First-principles data

PtZnSn2 [P-3m1] was studied in PET-MAD-S 1.6 (machine-learned potential), where its elastic constant C44 equals 26.14 GPa.
The (001) face of theta-Al2O3 (d_slab = 5.5 Å) was studied in PBE, where its mean nearest-neighbour distance equals 1.761 Å, its slab thickness between the outermost nuclei equals 4.272 Å and its closest atom–atom distance equals 1.725 Å.
HfSSe [C2/m, #12] was studied in HSE06@PBE, where its calculated minimum direct band gap equals 1.232 eV.
A neutral S vacancy (site 2 of 3) in Zn5S3Se2 [Cm] (30-atom cell, from the pure elements) was studied in PBEsol, where its defect formation energy equals 3.79 eV.
An atomically thin sheet of WS2 [P63/mmc, #194] (2-layer) was studied in GLLB-SC, where its conduction-band effective mass equals 0.62 mₑ.
The (11-20) face of Al2NP [P3m1, #156] (d_slab = 5.2 Å) was studied in r2SCAN+rVV10, where its surface energy γ equals 0.93 J m⁻².
When FePt (P4/mmm) is measured, the ordered moment is 2.8 μB (for Fe). Within PBE, FePt [R-3m, #166] is found to have an electronic DOS in a window of about ±0.4 eV centered on the Fermi energy of 0.919 states/eV per atom, an electron spin polarization in an energy window around E_F of -56.55 % and a maximum spin magnetic moment on a single atom of 2.944 μ_B.
Within PBE, the (001) face of Cu2Sb-type Mn2As (d_slab = 12.6 Å) is found to have a net spin moment of 1.73 Bohr magnetons per atom.
ordered Sc0.75Al0.25N [C2/m, #12] was studied in r2SCAN+D3(BJ) (remark: doubtful: it includes the strain energy of another functional's geometry), where its E_f equals -2.00 eV per atom.
Within CHGNet 0.3.0 (machine-learned potential), GaAlCo2Ag2O6 [Pmm2, #25] (remark: not the ground state; doubtful: it relaxed to a cell whose proportions differ from the given one's by over 8%) is found to have a bulk elastic modulus of 69 GPa.
Within HSE06@PBE, NaGeNO [Pca21] is found to have a calculated minimum direct band gap of 4.372 eV.
MoWTaAs2P [Cm, #8] was studied in RPBE, where its electronic DOS in a window of about ±0.4 eV centered on the Fermi energy equals 0.442 states/eV per atom.